Crystal; Space group; System; Functional; Remark; Result; lab value
VSn2Se6; P-3m1; +3.38% shear strain between [1-100] and [0001]; vdW-DF-C09; -; "density of states within about 0.2 eV of the Fermi level 0.381 states/eV per atom; spin polarisation near the Fermi level 70.38 %; largest spin moment on one atom 1.455 μB"; -
SnGe₂; P6/mmm; -; PBE; -; "density of states within about 0.2 eV of the Fermi level 0.461 states/eV per atom; energy relative to the P3m1 structure 204.5 meV/atom"; -
Sc₂InAl₃Mg₃O₁₂; Cm; -; B3LYP; -; calculated smallest direct gap 5.915 eV; -
ordered W₀.₇₅Mo₀.₂₅B₂; P3m1; uniaxial strain ε = +1.6% along [0001]; PBEsol; -; density of states within about 0.4 eV of the Fermi level 0.300 states/eV per atom; -
LiAgB₂C₂; P3̄m1; -; PBE; doubtful: it includes the strain energy of another functional's geometry; energy of formation 0.0 eV/atom; -
MnSnO₄; Cmmm; -; PBE; -; bulk modulus 193 GPa; -
Mn2Cu3Ni3; P4mm; -; PET-OMat-S (machine-learned potential); -; bulk modulus 146 GPa; -
fluorite cadmium fluoride; Fm3̄m; under an applied pressure of 4 GPa; PBE; -; calculated smallest direct gap 3.644 eV; CdF2 (Fm-3m) at ambient pressure: smallest direct gap = 8.7 eV
2H-germanium; -; (101̄0) biaxial strain, ε = +1.2%; GFN1-xTB (tight binding); -; "energy relative to the unstrained cell 2.661 meV/atom; mean in-plane stress, positive in tension 1.489 GPa"; -
Sc2Se2Te; -; sheet, +2.4% biaxial strain in its plane; HSEsol; -; ionization energy 6.4 eV; -
RuMo₃N₄; P6₃mc; under an applied pressure of 5 GPa; PBEsol; -; volume 10 Å³/atom; -
Sn₃Bi₂; Pn3̄m; uniaxial strain ε = +4.5% along [111]; PBEsol; doubtful: the k-mesh, or the interpolation on it, may be too coarse; density of states within about 0.2 eV of the Fermi level 0.379 states/eV per atom; -
2H-tungsten diselenide; P6₃/mmc; under an applied pressure of 6 GPa; PBE+D3(BJ); -; "lattice constant a 3.222 Å; lattice constant c 12.21 Å; density 10.34 g/cm³; mean distance to the nearest neighbour 2.516 Å; shortest distance from W to its first shell of neighbours 2.516 Å; longest distance from W to its first shell of neighbours 2.516 Å"; WSe2 (hexagonal, P63/mmc) at ambient pressure: a = 3.29, c = 12.95 Å, density = 9 g/cm³
CrNbC₂; P6̄m2; -; AM05; -; calculated band gap 0.0 eV; -
GeBi₂Te₄; R3m; -; r²SCAN+rVV10; -; energy of formation -0.2 eV/atom; GeBi2Te4 (R-3m): formation enthalpy = -149.8 kJ/mol, or -0.2218 eV/atom (298 K, EMF)
CdAlGaS₄; I4̄; (110) biaxial strain, ε = -1%; HSEsol; -; calculated band gap 3.5 eV; -
α-beryllium sulfate; -; under an applied pressure of 4 GPa; PBE; -; change in volume -10.32 %; -
TiRu₃Al₆; Amm2; (010) biaxial strain, ε = +2%; PET-MAD-S 1.6 (machine-learned potential); -; volume 15 Å³/atom; -
Ba₂YNbO₆ (BYNO); Fm3̄m; +1% biaxial (111) strain at constant perpendicular cell length; r²SCAN; without LO-TO splitting; top optical phonon 786 cm-1; unstrained Ba2YNbO6 (Fm-3m): highest zone-centre phonon = 806 cm⁻¹ (powder, Raman)
TlIn; R3̄m; -; PBE; -; "density of states within about 0.2 eV of the Fermi level 0.456 states/eV per atom; mean Fermi velocity 12.14 10⁵ m/s"; -
Sc₂InGaS₆; Cm; -; PBEsol; -; calculated smallest direct gap 1.678 eV; -
In2TeS; R-3m; -; MS2; -; "density of states within about 0.2 eV of the Fermi level 0.478 states/eV per atom; mean Fermi velocity 7.347 10⁵ m/s"; -
Ba₃IrMn₂O₉; R3m; (0001) biaxial strain, ε = -3%; PBEsol; -; strain normal to the (0001) plane 1.688 %; -
m-hafnium oxide; -; -; PBE; -; "shortest distance from O to its first shell of neighbours 2.052 Å; longest distance from O to its first shell of neighbours 2.271 Å"; -
TiOsP; P6̄2m; (101̄0) biaxial strain, ε = -2%; PBEsol; doubtful: the average over energy may be far from the value at the Fermi level itself, and can even change the other way; density of states within about 0.2 eV of the Fermi level 0.705 states/eV per atom; -
SrLa₂Cu₂O₆; I4/mmm; -; revPBE; -; density of states within about 0.4 eV of the Fermi level 0.174 states/eV per atom; -
TaTi₃Si₄; Pmmm; (100) biaxial strain, ε = -2.4%; LDA; -; "longest distance from Ta to its first shell of neighbours 2.790 Å; strain normal to the (100) plane 2.647 %"; -
K₂MnPI; Ima2; (100) biaxial strain, ε = +3%; PBE; not the ground state; volume 36 Å³/atom; -
Mo3ReS8; Pmm2; -; TPSS; -; density of states within about 0.4 eV of the Fermi level 0.274 states/eV per atom; -
W2MoC3; P-6m2; -; PET-OMat-S (machine-learned potential); -; lowest optical phonon at the zone centre (negative if imaginary) 139.2 cm⁻¹; -
SrAlSn; P6₃/mmc; at the lattice parameters of SrGaSn; MACE-MPA-0 (machine-learned potential); -; lowest optical phonon at the zone centre (negative if imaginary) 41.46 cm⁻¹; -
ordered Ta₀.₇₅Nb₀.₂₅C; C2/c; -; PBE; -; "density 12.63 g/cm³; mean distance to the nearest neighbour 2.235 Å; lattice constant a 10.98 Å; lattice constant b 6.335 Å; lattice constant c 5.486 Å; β of the conventional cell 109.5 °"; -